1. sodium germanate (space group No. 36), substitutional B on the Ge site (BGe), substituted fraction x = 1/6: LDA net μ_spin per cell 1 Bohr magnetons, largest atomic spin magnetic moment 0.468 Bohr magnetons
2. HfNbN2 (space group No. 164): LDA theoretical E_gap 0.00 eV
3. (001) anatase-type zirconium dioxide surface (space group No. 141), 8.0 Å thick film: optB88-vdW surface energy 1.35 J/m²; vs expt.: ZrO2 (amorphous): mean surface energy = 0.7 J/m² (surface enthalpy, derived from experimental data)
4. VSn2PtS8 (space group No. 3), two-dimensional (2D) nanosheet, 1-layer-thick film: PBE+D3(BJ) (remark: doubtful: the cell's symmetry or starting geometry may have kept it from a lower structure) cleaving energy 0.40 J/m²
5. TaC (space group P63mc), (10-10) surface, 11.8 Å film: PBEsol surface energy 2.28 J/m²; vs expt.: TaC (phase not stated): mean surface energy = 1.29 J/m² (1373 K)
6. (100) rutile titania surface, 4.6 Å thick film: LDA ionization energy 8.17 eV; vs expt.: TiO2 (P42/mnm): ionisation energy = 8.2 eV ((110) face)
7. In3NAsSb (space group Cm): vdW-DF average volume per atom 28.1 A^3/atom
8. Cd5S3SeTe (space group No. 8), neutral Se on the S site (SeS) (site 2 of 3), pure-element reservoirs, 30-atom supercell: PBE+D3 (remark: doubtful: it includes the strain energy of another functional's geometry) E_f 0.20 eV